anatase titanium(IV) oxide, external pressure of 2 GPa | GFN1-xTB (tight binding) | atomic volume: 10 Å3/atom [measured: TiO2 (I41/amd) at ambient pressure: volume 11.36 Å³/atom (diffraction)]